First-principles data

## Al2NP (Pmn2_1, #31)
r2SCAN results
remark: without LO-TO splitting
ω_max(Γ): 636 cm-1

## La2NiTe (R-3m)
HSE06 results
remark: without LO-TO splitting
ω_max(Γ): 141 cm-1

## Ni-Cu compound NiCu3 (Pmmm, #47)
PBEsol results
remark: without LO-TO splitting
ω_max(Γ): 275 cm-1

## Ti3Ta2NbC6 (titanium tantalum niobium carbide) (P-3m1, #164)
PET-OMAD-S (machine-learned potential) results
remark: without LO-TO splitting
ω_max(Γ): 706 cm-1

## FrAu3S2 (francium gold sulfide) (P-3m1, #164), fixed FrAg3S2 cell
PBEsol results
remark: without LO-TO splitting
ω_max(Γ): 347 cm-1

## 1T-PdSe2 (P-3m1, #164), sheared by +2.25% between the [0001] and [1-100] axes
r2SCAN results
remark: without LO-TO splitting
ω_max(Γ): 231 cm-1
measured: unstrained PdSe2 (orthorhombic puckered pentagonal layered, Pbca): highest zone-centre phonon = 271.5 cm⁻¹ (300 K, Raman)

## WPt5 (P-62m), at 4.5 GPa
HSE06 results
remark: without LO-TO splitting
ω_max(Γ): 196 cm-1

## Pd7Sb (Fm-3m)
r2SCAN results
remark: without LO-TO splitting
ω_max(Γ): 218 cm-1

## antiperovskite Sc3InN, uniaxial [110] strain of -3.6%, laterally clamped
PET-OMat-S (machine-learned potential) results
remark: without LO-TO splitting
ω_max(Γ): 517 cm-1

## Mg3SnSe4 (magnesium tin selenide) (Cmmm, #65)
r2SCAN results
remark: without LO-TO splitting
ω_max(Γ): 279 cm-1

## Pd-Cu-In compound Pd2CuIn (P4/mmm, #123)
PBEsol results
remark: without LO-TO splitting
ω_max(Γ): 212 cm-1

## Sr2Cu2SSeF2 (P4mm, #99)
r2SCAN results
remark: without LO-TO splitting
ω_max(Γ): 317 cm-1

## Ta-Pd compound TaPd5 (Cmmm, #65), under biaxial strain of +2.4% in the (010) plane, other dimensions fixed
r2SCAN results
remark: without LO-TO splitting
ω_max(Γ): 194 cm-1

## In4N3Sb (Pm)
PBEsol results
remark: without LO-TO splitting
ω_max(Γ): 514 cm-1

## Be3ZnO4 (I-42m)
PBEsol results
remark: without LO-TO splitting
ω_max(Γ): 786 cm-1

## InAlO3 (R3c)
r2SCAN results
remark: without LO-TO splitting
ω_max(Γ): 698 cm-1

## Ga3Al2AsSb4 (R3m, #160), uniaxial strain ∥ [0001]: -0.8%
r2SCAN results
remark: without LO-TO splitting
ω_max(Γ): 335 cm-1

## NaAgF6 (sodium silver fluoride) (R-3m, #166), at 1.5 gigapascals
LDA results
remark: without LO-TO splitting
ω_max(Γ): 636 cm-1

## MoFe3Si2 (molybdenum iron silicide) (P4/mmm, #123)
r2SCAN results
remark: without LO-TO splitting
ω_max(Γ): 470 cm-1

## ordered Hg0.75Zn0.25Se (Amm2, #38), at 2 gigapascals
PBEsol results
remark: without LO-TO splitting
ω_max(Γ): 205 cm-1

## Al4PAs2Sb (R3m, #160)
GFN1-xTB (tight binding) results
remark: without LO-TO splitting
ω_max(Γ): 456 cm-1

## PtSeBr2 (P2_1/m, #11)
r²SCAN+rVV10 results
remark: without LO-TO splitting
ω_max(Γ): 256 cm-1

## Zn3CdAl2P2N8 (P1)
PBEsol results
remark: without LO-TO splitting
ω_max(Γ): 945 cm-1

## damiaoite (PtIn2), uniaxial strain ∥ [110]: +2.25%
HSE06 results
remark: without LO-TO splitting
ω_max(Γ): 140 cm-1